DFT results

Within PET-OMAD-S (machine-learned potential), trigonal V₆SbN₂ [P312, No. 149] (remark: without LO-TO splitting) is found to have a highest optical phonon frequency at Γ of 664 cm-1.

Within PET-OMAD-S (machine-learned potential), orthorhombic TaW [Cmmm, No. 65] (-3% [100] uniaxial strain) (remark: without LO-TO splitting) is found to have a highest optical phonon frequency at Γ of 200 cm-1.

Within PET-OMat-S (machine-learned potential), WMoCo6 [P4/mmm] (remark: without LO-TO splitting) is found to have a highest optical phonon frequency at Γ of 252 cm-1.

Within r²SCAN, monoclinic GeSi₃ [P2/m, No. 10] ((001) biaxial strain, ε = +1.6%) (remark: without LO-TO splitting) is found to have a highest optical phonon frequency at Γ of 494 cm-1. As measured, Si0.75Ge0.25 (diamond-type random alloy, Fd-3m) has a highest zone-centre phonon of 502 cm⁻¹ (film, 300 K, Raman scattering).

orthorhombic PbGeSi [Imma, No. 74] was studied in PET-OMat-S (machine-learned potential) (remark: without LO-TO splitting), where its highest optical phonon frequency at Γ equals 363 cm-1.

tetragonal SnF₂ [P4₁2₁2, No. 92] was studied in GGA-PBE (remark: without LO-TO splitting), where its highest optical phonon frequency at Γ equals 414 cm-1.

GeSiO4 [Cmmm] (+1.2% uniaxial strain along [001]) was studied in GGA-PBEsol (remark: without LO-TO splitting), where its highest optical phonon frequency at Γ equals 872 cm-1.

cubic MnPd [Pm3̄m, No. 221] was studied in LDA (remark: not the ground state; without LO-TO splitting), where its highest optical phonon frequency at Γ equals 216 cm-1.

Within PET-MAD-S 1.6 (machine-learned potential), WC-type NbN ((0001) biaxial strain, ε = +1%) (remark: without LO-TO splitting) is found to have a highest optical phonon frequency at Γ of 505 cm-1.

monoclinic In₆PAs₄Sb [Pm, No. 6] was studied in PET-OMAD-S+D3(BJ) (machine-learned potential) (remark: without LO-TO splitting), where its highest optical phonon frequency at Γ equals 317 cm-1.

B2 YZn was studied in optB86b-vdW (remark: without LO-TO splitting), where its highest optical phonon frequency at Γ equals 145 cm-1.

Within rigid-ion Morse (force field), MgZn3O4 [P-4m2] (+1.5% uniaxial strain along [110]) (remark: without LO-TO splitting) is found to have a highest optical phonon frequency at Γ of 670 cm-1.

A two-dimensional (2D) nanosheet of Sb₂SeTe₂ (+0.5% in-plane biaxial strain) was studied in SevenNet-l3i5 (machine-learned potential) (remark: without LO-TO splitting), where its highest optical phonon frequency at Γ equals 173 cm-1.

Within rigid-ion Morse (force field), orthorhombic BaCa₂Ti₃O₉ [Cmmm, No. 65] (remark: without LO-TO splitting) is found to have a highest optical phonon frequency at Γ of 794 cm-1.

Within GGA-PBE, tetragonal TaTe₄ [P4/mcc, No. 124] ((001) biaxial strain, ε = -3.6%) (remark: without LO-TO splitting) is found to have a highest optical phonon frequency at Γ of 180 cm-1.

monoclinic Ge₃Si₇ [Cm, No. 8] was studied in Tersoff (force field) (remark: without LO-TO splitting), where its highest optical phonon frequency at Γ equals 523 cm-1. Experimentally, Ge3Si7 (alloy, Fd-3m) has a highest zone-centre phonon of 499 cm⁻¹ (film, Raman).